zinc blende CuCl
functional: GGA-PBEsol
orientationally averaged effective hole mass (harmonic average): 0.696 m_e
shear modulus (VRH average): 10.16 GPa
Hill-averaged Young's modulus: 28.92 GPa
stiffness matrix element C11: 70.19 GPa
stiffness matrix element C12: 58.86 GPa
stiffness matrix element C44: 15.01 GPa
expt.: hole mass 2 m_e (from emission band temperature shift, exciton-electron collision emission), shear modulus 8.9 GPa, Young's modulus 24.8 GPa, C11 45.4 GPa (sphalerite), C12 36.3 GPa (single crystal, 300 K), C44 15.7 GPa (cubic ZnS structure)

B6P (R-3m), +2.4% biaxial strain in the (0001) plane, other dimensions held
functional: vdW-DF-C09
remark: doubtful
orientationally averaged effective hole mass (harmonic average): 0.721 m_e

ordered Cs0.75Na0.25I (Pm-3m)
functional: GGA-PBEsol
orientationally averaged effective hole mass (harmonic average): 1.020 m_e
shear modulus (VRH average): 4.74 GPa
Hill-averaged Young's modulus: 12.42 GPa
ω_max(Γ) of the simulation cell: 78.98 cm^-1
Hill-averaged Poisson ratio: 0.309
polycrystalline longitudinal sound velocity: 2.147 km s⁻¹

Lu2VPO8 (I-4m2)
functional: WC
orientationally averaged effective hole mass (harmonic average): 5.545 m_e

Cs2SnBr2Cl4 (I4/mmm)
functional: optB88-vdW
remark: doubtful
orientationally averaged effective hole mass (harmonic average): 1.322 m_e

cubic diamond (C), under uniaxial strain of -0.8% in the [001] direction
functional: PBE+D2
orientationally averaged effective hole mass (harmonic average): 0.339 m_e
strain-induced change in total energy: 1.203 meV/atom
σ (uniaxial, tension positive): -8.405 GPa
expt.: unstrained C (diamond, Fd-3m): hole mass 1.1 m_e (300 K)

BInN2 (I-42d)
functional: r²SCAN
remark: doubtful
orientationally averaged effective hole mass (harmonic average): 0.897 m_e

ordered Mg0.5Zn0.5Se (P3m1), (0001) in-plane biaxial strain of -1.5%
functional: GGA-PBEsol
orientationally averaged effective hole mass (harmonic average): 0.338 m_e
shear modulus (VRH average): 18.81 GPa
Hill-averaged Young's modulus: 51.05 GPa
stiffness matrix element C11: 87.30 GPa
stiffness matrix element C12: 48.11 GPa